Calculated properties

Q: What does r2SCAN meta-GGA give for BaY2Zr6N9 (C2/m)?
A: The bulk modulus is 206 GPa.

Task: estimate the r2SCAN meta-GGA result for PbO (P4/nmm).
Answer: bulk modulus 24 GPa
In experiments on it, the bulk modulus is 23.1 GPa (powder, high-pressure X-ray diffraction).

Task: estimate the r2SCAN+rVV10 result for Hf10Ta2Be4HgSi8Te4 (P2/m).
Answer: bulk modulus 51 GPa

Q: What does r2SCAN+rVV10 give for YO (P4/nmm)?
A: The bulk modulus is 64 GPa.

Q: What does r2SCAN meta-GGA give for La2WN4 (Aea2)?
A: The bulk modulus is 164 GPa.

Task: estimate the r2SCAN meta-GGA result for KBa3Pb3Cl13 (R3).
Answer: bulk modulus 25 GPa

Q: What does r2SCAN meta-GGA give for La4FeIr5 (C2/m)?
A: The bulk modulus is 120 GPa.

Q: What does r2SCAN meta-GGA give for BaYAgSeS2 (P21/m)?
A: The bulk modulus is 50 GPa.

Task: estimate the r2SCAN+rVV10 result for AgMgBeAlTe4 (I-4).
Answer: bulk modulus 49 GPa

Q: What does r2SCAN meta-GGA give for CaY2HfCON2 (P4/nmm)?
A: The bulk modulus is 167 GPa.

Q: What does r2SCAN+rVV10 give for La4BiSe3 (Pmmm)?
A: The bulk modulus is 68 GPa.

Q: What does r2SCAN meta-GGA give for CsPb26Se26Br (Fm-3m)?
A: The bulk modulus is 47 GPa.

Task: estimate the r2SCAN meta-GGA result for K2Lu2HfO6 (C2/m).
Answer: bulk modulus 81 GPa

Q: What does r2SCAN meta-GGA give for LiMg3Pt2Ga2 (P3m1)?
A: The bulk modulus is 88 GPa.

Q: What does r2SCAN+rVV10 give for SnS (I-4)?
A: The bulk modulus is 19 GPa.
Experiment gives SnS (Pnma) a bulk modulus of 38.68 GPa (polycrystal, 97% dense, ultrasonic speeds).

Q: What does r2SCAN meta-GGA give for RuPt (P4/nmm)?
A: The bulk modulus is 299 GPa.

Q: What does GGA-PBEsol give for Sc3GeS2 (P6322)?
A: The bulk modulus is 95 GPa.

Task: estimate the r2SCAN+U result for Y11W12O45(BO3) (Cm).
Answer: bulk modulus 138 GPa

Task: estimate the r2SCAN+rVV10 result for ZrSn2S6 (P-31m).
Answer: bulk modulus 33 GPa

Q: What does r2SCAN+rVV10 give for Heusler Ru2TaGa (Fm-3m)?
A: The bulk modulus is 270 GPa.

Task: estimate the r2SCAN+rVV10 result for TaW2Si6 (C222).
Answer: bulk modulus 226 GPa

Task: estimate the r2SCAN meta-GGA result for BeZrTe (Cmcm).
Answer: bulk modulus 41 GPa

Task: estimate the r2SCAN meta-GGA result for Co2Zn2N (P4/mmm).
Answer: bulk modulus 166 GPa

Q: What does r2SCAN meta-GGA give for Pb3BiIr4O14 (Pmma)?
A: The bulk modulus is 177 GPa.